Simulation summary

compound  space group  case  method  ionization energy [eV]  observed
α-GeSe  -  2D sheet, 4-layer slab  r²SCAN  4.72  GeSe (orthorhombic layered, Pnma): ionisation energy = 5.48 eV (XPS)
β-GaSe  #194  2D sheet, number of layers: 1  PBE+D3(BJ)  5.83  GaSe (P-6m2): ionisation energy = 5.4 eV (ultraviolet photoemission in ultrahigh vacuum)
Al4P2AsSb  Cm  (010) surface, 4.1 Å film  HSE  6.15  -
CuPt-ordered AsGa2P  -  (11-20) surface plane, 6.0 Å slab  HSE06@PBE  5.57  -